Calculated properties

* CsInSb4 in C2: r²SCAN formation energy from the elements -0.32 eV atom⁻¹
* AuGe2Pd8 in C2/m: r²SCAN formation energy from the elements -0.32 eV atom⁻¹
* IrSb2 in P21/c: r2SCAN+rVV10 formation energy from the elements -0.43 eV atom⁻¹
* Rb3S3ScSe3Y2 in C2/m: r²SCAN formation energy from the elements -2.03 eV atom⁻¹
* InLu3O6 in R-3: r²SCAN formation energy from the elements -3.34 eV atom⁻¹
* BiRhSe in Pbca: r2SCAN+rVV10 formation energy from the elements -0.48 eV atom⁻¹
* Cl2GeO in Pna21: HSE formation energy from the elements -1.27 eV atom⁻¹
* AuGe3Sr2 in P6/mmm: r²SCAN formation energy from the elements -0.71 eV atom⁻¹
* CoGa11Sc3 in P4/mmm: r²SCAN formation energy from the elements -0.48 eV atom⁻¹
* F2NbO2Rb in Ama2: r²SCAN formation energy from the elements -3.10 eV atom⁻¹
* Mg6S8Zr in Cmmm: HSE formation energy from the elements -1.59 eV atom⁻¹
* SrBi4Ta2O11Te in Pmc21: r2SCANh formation energy from the elements -2.15 eV atom⁻¹
* PtGa in P-62m: r²SCAN formation energy from the elements -0.63 eV atom⁻¹; vs lab value: PtGa (P213): formation enthalpy -114.6 kJ/mol (298 K, direct synthesis calorimetry)
* AgLi2TaTe4 in P2/m: r²SCAN formation energy from the elements -0.53 eV atom⁻¹
* Ba2HgMn2O9Sr2 in P321: r2SCAN+U formation energy from the elements -2.41 eV atom⁻¹
* Li2BaMo2O8 in C2/c: r²SCAN formation energy from the elements -2.49 eV atom⁻¹
* AlB4Mg2O in R-3m: r²SCAN formation energy from the elements -0.85 eV atom⁻¹
* monoclinic InNbO4: r2SCANh formation energy from the elements -2.52 eV atom⁻¹
* Ge3Mn5N14Zn6 in R3: r²SCAN formation energy from the elements -0.24 eV atom⁻¹
* P6Si3Te2Zn5 in I-43m: r2SCANh formation energy from the elements -0.39 eV atom⁻¹
* Ba2BrF7Zn2 in P21/m: r²SCAN formation energy from the elements -3.21 eV atom⁻¹
* B4DyFe in P2/m: r²SCAN formation energy from the elements -0.60 eV atom⁻¹
* BiW3Se6 in P-6m2: r²SCAN formation energy from the elements -0.48 eV atom⁻¹
* Br2Hg in Fd-3m: r2SCAN+rVV10 formation energy from the elements -0.52 eV atom⁻¹; vs lab value: Br2Hg (Cmc21): formation enthalpy -41 kcal/mol
* BiLu2Sc2SiTe2 in Cmmm: r²SCAN formation energy from the elements -1.10 eV atom⁻¹
* As2CaY in R-3m: r²SCAN formation energy from the elements -1.41 eV atom⁻¹
* CoO2 in Pnma: r²SCAN formation energy from the elements -1.10 eV atom⁻¹
* CoErGe in P-62m: r²SCAN formation energy from the elements -0.64 eV atom⁻¹
* IrLaRu3Sb12 in R-3: r²SCAN formation energy from the elements -0.47 eV atom⁻¹
* AlInO3 in R-3: HSE formation energy from the elements -2.33 eV atom⁻¹
* AsGeK in P63mc: r2SCAN+rVV10 formation energy from the elements -0.40 eV atom⁻¹
* MoN2H2 in P63/mmc: r2SCAN+rVV10 formation energy from the elements -0.56 eV atom⁻¹